Task: estimate the DFT (PBEsol) result for TlKHgTe [#216] (remark: doubtful).
Answer: static dielectric constant κ 23

Q: What does PET-OMat-S (machine-learned potential) give for Sc₃Cu₂Zn [#123]?
A: The volume is 18 Å³ per atom.

Q: What does HISS give for YZnSi [#109]?
A: The softest optical mode frequency at q = 0 (negative if unstable) is 104.7 cm-1.

Q: What does PET-OMat-S (machine-learned potential) give for ditungsten carbide (W₂C) [#140]?
A: The softest optical mode frequency at q = 0 (negative if unstable) is 108.3 cm-1.

Q: What does DFT (PBEsol) give for C15 NbCr₂ (under biaxial strain of +1.5% in the (001) plane)?
A: The N(E) within ~0.2 eV of EF is 1.133 states/eV per atom, the strain energy is 4.615 meV/atom and the mean biaxial stress (tension positive) is 3.517 GPa.

Task: estimate the BLYP result for Cu₄Ag₄Ge [#139] (remark: doubtful).
Answer: N(E) within ~0.2 eV of EF 0.243 states/eV per atom

Q: What does rev-vdW-DF2 give for Ge₂Bi₂S₂Te₃ [#160]?
A: The formation enthalpy is -0.2 eV atom⁻¹.

Task: estimate the DFT (PBEsol) result for ZnTlAlSeS₂Te [#1] (remark: doubtful).
Answer: static dielectric constant κ 15

Q: What does DFT (r2SCAN) give for SnS [Pnma] (+2.4% uniaxial strain along [001]) (remark: doubtful: it relaxed to a cell whose proportions differ from the given one's by over 8%)?
A: The volume is 26 Å³ per atom.
Experimentally, unstrained SnS (Pnma) has a volume of 24.19 Å³/atom (diffraction).

Task: estimate the hybrid DFT (HSE06) result for La2NiSn3 [Pmm2].
Answer: N(E) within ~0.2 eV of EF 0.343 states/eV per atom

Task: estimate the DFT (PBEsol) result for Ru4Zn3NiP4 [P-43m] (remark: doubtful).
Answer: N(E) within ~0.4 eV of EF 0.533 states/eV per atom

Task: estimate the hybrid DFT (HSE06) result for CaCuGeH [#129] (remark: doubtful: it includes the strain energy of another functional's geometry).
Answer: formation enthalpy -0.4 eV atom⁻¹

Task: estimate the MACE-MPA-0 (machine-learned potential) result for lanthanum indate (LaInO₃) [#194] (remark: without LO-TO splitting).
Answer: highest phonon wavenumber at q = 0 (without LO–TO splitting) 614 cm-1

Task: estimate the SevenNet-l3i5 (machine-learned potential) result for RuCuP [#216].
Answer: volume 13 Å³ per atom

Q: What does DFT (r2SCAN) give for Mg₅ZnO₆ [#38]?
A: The computed band gap is 2.8 eV.

Task: estimate the GW (G0W0 from HSE06) result for BaMg₂Sb₂O₈ [#148] (cell parameters taken from BaMg₂As₂O₈).
Answer: computed Eg (direct) 5.203 eV

Q: What does DFT (PBEsol) give for Ta₂VN₃ [#190]?
A: The K0 is 314 GPa.

Task: estimate the Hartree-Fock result for zincblende beryllium sulfide (external pressure of 1.5 GPa).
Answer: computed band gap 10.4 eV
In experiments on BeS (F-43m) at ambient pressure, the band gap is 5.5 eV.

Q: What does DFT (r2SCAN) give for InGaAlSbP₄ [#6]?
A: The average distance d_avg from Al to the 4 nearest atoms is 2.435 Å and the average distance d_avg from Sb to the 4 nearest atoms is 2.657 Å.

Task: estimate the DFT (PBEsol) result for zincblende beryllium selenide [#216] (under biaxial strain of +1% in the (001) plane).
Answer: volume 17 Å³ per atom

Task: estimate the PET-MAD-S 1.6 (machine-learned potential) result for PdPtF₆ [#148] (remark: without LO-TO splitting).
Answer: highest phonon wavenumber at q = 0 (without LO–TO splitting) 534 cm-1

Q: What does rSCAN give for RbAgTe [P-6m2] (on the lattice of CsAgTe)?
A: The computed Eg (direct) is 0.662 eV.

Task: estimate the hybrid DFT (HSE06) result for RbKCd₂Sb₂ [#164].
Answer: computed Eg (direct) 0.742 eV

Task: estimate the hybrid DFT (HSE06) result for CrAl₄ [#229].
Answer: Poisson's ratio (Voigt–Reuss–Hill average) 0.202, polycrystalline P-wave velocity 8.139 km/s, speed of sound (shear waves, polycrystal) 4.975 km/s and θD from elastic constants 625.8 K

Q: What does hybrid DFT (HSE06) give for A15 V₃Ge?
A: The formation enthalpy is -0.4 eV atom⁻¹.
Experimentally, V3Ge (Pm-3n) has a formation enthalpy of -141.2 kJ/mol (cubic, 298 K).

Task: estimate the WC result for Cd₃PCl₃ [#6].
Answer: average electron effective mass 0.22 m_0

Task: estimate the PET-OMAD-S (machine-learned potential) result for Hg₄SSeTe₂ [#121].
Answer: formation enthalpy -0.1 eV atom⁻¹

Q: What does DFT (r2SCAN) give for CsZnTlF4 [I4mm] (+3% uniaxial strain along [001], other dimensions held)?
A: The average nearest-neighbor distance ⟨dNN⟩ is 2.264 Å, the shortest bond length from Tl to its first coordination sphere is 2.779 Å and the maximum first-shell Tl–neighbour separation r_max is 2.957 Å.

Task: estimate the rVV10 result for WSnS₂Se₂ [#160].
Answer: volume 22 Å³ per atom

Q: What does DFT (r2SCAN) give for Ba₂CdCaSe₄ [#10]?
A: The static dielectric constant κ is 22.

Task: estimate the PET-OMat-S (machine-learned potential) result for Ba2AuIn3 [Cm] (at 2 GPa) (remark: without LO-TO splitting).
Answer: highest phonon wavenumber at q = 0 (without LO–TO splitting) 141 cm-1

Task: estimate the hybrid DFT (HSE06) result for Y₂Au₂Te [#187] (remark: without LO-TO splitting).
Answer: highest phonon wavenumber at q = 0 (without LO–TO splitting) 170 cm-1